Computed values

Compound & Symmetry & experiment & Functional & Volume [Å³ per atom] \\
\hline
rubidium germanium chloride & R3c & RbGeCl3 (P21/m): volume 30.86 Å³/atom (diffraction) & rev-vdW-DF2 & 29 \\